First-principles data

* Y11OsFe3 in Fm-3m: DFT-PBE magnetic moment 0.19 μ_B/atom
* CsNbO<sub>6</sub>W in Imma, ε<sub>biax</sub> = +4.5% in the (100) plane, all other strains zero: DFT-PBEsol (remark: doubtful) harmonic average of the effective mass of holes over crystal directions 1.764 m_e
* GeO<sub>8</sub>SnZr<sub>2</sub> in Cmm2: MACE-MPA-0 (machine-learned potential) lowest zone-center optical phonon frequency (negative if imaginary) 90.29 1/cm
* Al<sub>5</sub>CoCu in Cm, -1.2% axial strain in the [010] direction: DFT (LDA) average DOS within approximately ±0.2 eV of the Fermi level 0.347 states/eV per atom, strain energy 1.351 meV/atom, tension-positive uniaxial stress -2.628 GPa
* Nb<sub>2</sub>PdS<sub>3</sub>Se<sub>3</sub> in Cm, -0.8% axial strain in the [010] direction: vdW-DF2 atomic volume 23.4 Å³ per atom
* V4FeS8 in F-43m: SevenNet-0 (machine-learned potential) atomic volume 17.0 Å³ per atom
* CrFeN2 in P-4m2: PET-OMat-S (machine-learned potential) atomic volume 9.9 Å³ per atom
* Ba<sub>2</sub>CuTe<sub>3</sub> in P-6: MS2 (remark: doubtful: it includes the strain energy of another functional's geometry) formation enthalpy -0.82 eV per atom
* CuPt-ordered AsGa<sub>2</sub>P: DFT-PBE Debye temperature (elastic) 370.2 K
* CdI2-type HfS<sub>2</sub>: GW (G0W0@PBE) calculated bandgap energy 1.81 eV [expt.: band gap = 1.96 eV (1T octahedral layered)]
* KLiO<sub>6</sub>Ta<sub>2</sub> in Pmm2: DFT-PBE unit-cell edge length a 4.004 Å, b 8.002 Å, unit cell dimension c 4.041 Å, calculated density 6.464 g/cc, average nearest-neighbor distance 2.033 Å
* GeSc<sub>4</sub>Te<sub>7</sub> in P-3m1, biaxially strained by +0.8% in the (0001) plane: vdW-DF-cx calculated bandgap energy 0.46 eV
* NbSi<sub>2</sub>Y in Pmc2<sub>1</sub>: PET-OMAD-S (machine-learned potential) Hill-averaged shear modulus G<sub>H</sub> 75.67 GPa, Hill-averaged Young's modulus 189.2 GPa
* AgAlOSe in R3m: DFT-PBE atomic volume 19.5 Å³ per atom
* pyrophanite (MnTiO3) in R-3, -3% biaxial strain in the (0001) plane: AM05 highest spin magnetic moment among all atomic sites 4.157 Bohr magnetons [expt.: unstrained MnTiO3 (trigonal, R-3): ordered moment = 4.55 μB (for Mn, 4.2 K)]
* Mo3Te in Fm-3m: PW91 atomic volume 17.0 Å³ per atom
* In<sub>2</sub>SSe, atomically thin sheet, uniaxial strain ε<sub>xx</sub> = +1.2%, x ∥ shortest lattice vector: HSE06@PBE (remark: doubtful) EA 4.42 eV
* AlAs<sub>5</sub>Ga<sub>3</sub>In in R3m: PET-OMat-S (machine-learned potential) lowest zone-center optical phonon frequency (negative if imaginary) 36.23 1/cm
* FeCo3 in Cmmm, +2.25% uniaxial strain along [001]: DFT-PBEsol atomic volume 10.8 Å³ per atom
* CdH<sub>2</sub>O<sub>2</sub> in P-3m1: HSE06@PBE calculated min. direct gap 3.737 eV
* GeO<sub>4</sub>Si in C2/m: HSE06@PBE calculated bandgap energy 4.95 eV
* InGaPAs in Cm, +1.5% biaxial strain in the (001) plane: PET-OMat-S (machine-learned potential) atomic volume 25.5 Å³ per atom
* Al<sub>2</sub>As<sub>2</sub>GaP in Cm, biaxially strained by -2.25% in the (001) plane: AM05 harmonic average of the effective mass of holes over crystal directions 0.236 m_e
* TiZrO4 in R-3m: DFT-PBE atomic volume 10.4 Å³ per atom